Calculated properties

Compound, Space group, Case, Functional, Calculated band gap [eV], expt.
tetragonal lead bromide, P4₂/mnm, -, GGA-PBEsol, 2.4, "PbBr2 (Pnma): optical gap 3.97 eV (8 K, polarized reflectance)"
tetragonal ordered Mg₀.₈Zn₀.₂S, I4̄m2, -, GGA-PBEsol, 2.9, -
trigonal C2 Mo3 N2 Ta1, P3m1, -, MS0, 0.0, -
monoclinic Ag1 C1 N1 O1, P2₁/m, "(001) biaxial strain, ε = -1%", DFT-LDA, 3.0, -
monoclinic AlNb₄ intermetallic, C2/m, -, SG4, 0.0, -
orthorhombic barium strontium copper antimonide BaSrCuSb₂, Cmc2₁, -, r2SCAN meta-GGA, 0.0, -
tetragonal lanthanum magnesium silicide LaMgSi, I4₁md, -, GGA-PBEsol, 0.0, -
monoclinic lanthanum aluminum gallium germanide La₆Al₃Ga₂Ge, C2, -, optB88-vdW, 0.0, -
VWCN, Pmn21, on the lattice of NbWCN, HSE06 hybrid DFT, 0.0, -
orthorhombic strontium orthostannate, Cmce, "-3% biaxial strain parallel to (100), zero out-of-plane strain", DD-RSH-CAM, 6.9, "unstrained Sr2SnO4 (Cmce): optical gap 4.6 eV (roughly, at an unstated temperature, by optical absorption)"
FeB-type hafnium monosilicide, Pnma, at p = 7.5 GPa, HSE06 hybrid DFT, 0.0, -
ZnTe, F-43m, at 6 GPa, GLLB-SC, 2.6, ZnTe (F-43m) at ambient pressure: band gap 2.39 eV (2 K)